LDA predicts that Bi2FeAlO6 (No. 146) (biaxial ε∥ = -0.75%, (0001) plane) (remark: doubtful) has a hole effective mass m$_{h}$* harmonically averaged over directions of 4.649 m₀.
PET-MAD-S 1.6 (machine-learned potential) predicts that PbCdCs$_{2}$Br$_{6}$ (P4/mmm) ((100) plane strained biaxially by +3%) has a strain energy per atom of 10.30 meV per atom and an average in-plane stress (tensile positive) of 1.350 GPa.
PBE gives Hf2SiN4 (I-42d) (-1.2% biaxial strain in the (001) plane) a hole effective mass m$_{h}$* harmonically averaged over directions of 0.985 m₀, a strain energy per atom of 4.076 meV per atom and an average in-plane stress (tensile positive) of -4.243 GPa.
PET-MAD-S 1.6+D3(BJ) (machine-learned potential) predicts that SnSi4C5 (R3m) has an arithmetic mean of the Voigt and Reuss shear moduli of 149.7 GPa, a Young's modulus E in the Hill approximation of 359.0 GPa, a c$_{11}$ of 419.1 GPa, a c$_{12}$ of 107.9 GPa, a c$_{13}$ of 62.37 GPa and a c$_{33}$ of 484.0 GPa.
HSE06@PBE predicts that trigonal K$_{2}$GeF$_{6}$ has a calculated minimum direct energy gap of 8.478 eV.
PET-OMAD-S (machine-learned potential) predicts that BiCs$_{3}$SbBr$_{9}$ (P3m1) has a bulk modulus B$_{0}$ of 11 GPa.
PBE+D3 predicts that ordered Cd$_{0.2}$Zn$_{0.8}$Se (I$\bar{4}$m2) has a hole effective mass m$_{h}$* harmonically averaged over directions of 0.203 m₀.
PET-OMat-S (machine-learned potential) gives TiV2NbO8 (Cmmm) an average volume per atom of 11 Å³/atom.
HSE06@PBE gives ordered Sn$_{0.75}$Si$_{0.25}$O$_{2}$ (R$\bar{3}$) (constrained to the Sn$_{3}$GeO$_{8}$ lattice) a calculated electronic band gap of 1.9 eV.
r2SCAN predicts that Ga$_{3}$In$_{3}$PAs$_{5}$ (Pmm2) (uniaxial strain ε = -0.75% along [001]) has a distance from Ga to its farthest first-shell neighbor of 2.491 Å and a mean transverse normal strain of 0.249 %.
PET-OMat-S (machine-learned potential) predicts that a sheet of NbOS (-2.4% biaxial strain in its plane) has a strain energy per atom of 18.18 meV per atom and a mean normal membrane stress (tension positive) of -4.316 N/m.
HSE06 predicts that a 2D sheet of SnO$_{2}$ has a calculated electronic band gap of 4.2 eV.
HSE06@PBE gives NaCl-type AgCl (+1.5% [110] uniaxial strain, lateral dimensions fixed) a calculated minimum direct energy gap of 4.622 eV. In the lab, unstrained AgCl (Fm-3m) shows a smallest direct gap of 5.15 eV (single crystal, direct transition at zone centre).
HSE06@PBE predicts that ZnAu$_{2}$SiS$_{4}$ (I$\bar{4}$2m) (pressure: 2 GPa) has a calculated minimum direct energy gap of 1.375 eV.
r2SCAN gives Sn$_{3}$Au$_{3}$Si (Cm) a calculated electronic band gap of 0.0 eV.
rigid-ion Morse (force field) predicts that BaCaZr2O6 (Imm2) (-2.25% uniaxial strain along [100], other dimensions held) has a strain energy per atom of 6.953 meV per atom and a tension-positive uniaxial stress of -7.232 GPa.
PBEsol gives ordered Cs$_{0.5}$Rb$_{1.5}$Se$_{3}$ (Cm) ((001) plane strained biaxially by -4.5%) an average volume per atom of 32 Å³/atom.
PBEsol gives NbGe$_{2}$ (I4/mmm) (remark: doubtful: differences from other cells or methods may come from unequal k-meshes, smearings or other settings; without LO-TO splitting) a top zone-centre optical mode of 221 cm-1.
PET-OMat-S (machine-learned potential) gives a 2D sheet of NiO a min. optical phonon freq. at Γ (imag. as negative) of 263.8 cm-1.
PET-OMAD-S+D3(BJ) (machine-learned potential) gives ZrHf$_{3}$S$_{3}$Se$_{5}$ (P3m1) ((0001) biaxial strain, ε$_{∥}$ = +3.6%, ε$_{⊥}$ = 0) a strain energy per atom of 24.32 meV per atom and an average in-plane stress (tensile positive) of 4.685 GPa.
HSE06 predicts that 33R-SiC (R3m) has a calculated minimum direct energy gap of 4.131 eV. As measured, SiC (3C, F-43m) has a smallest direct gap of 5.8 eV (X5v-X1c critical point transition, assigned with band calculation, reflectivity).
bond-order (force field) gives cinnabar-phase CdTe ((10$\bar{1}$0) plane strained biaxially by +3%) an average volume per atom of 31 Å³/atom. Experiment gives unstrained CdTe (F-43m) a volume of 34.01 Å³/atom (diffraction).
rev-vdW-DF2 gives ordered SnS0.25Se0.25Te0.5 (Pm) (remark: doubtful: the gap is so narrow that the bands may be inverted) a hole effective mass m$_{h}$* harmonically averaged over directions of 0.134 m₀.
WC predicts that Al$_{3}$NiRhCo (P3m1) (constrained to the IrRhNiAl$_{3}$ lattice) has a DOS near E$_{F}$ (about ±0.2 eV) of 0.594 states/eV per atom, a spin polarization near E$_{F}$ of -2.19 % and a largest atomic spin magnetic moment of 0.510 Bohr magnetons.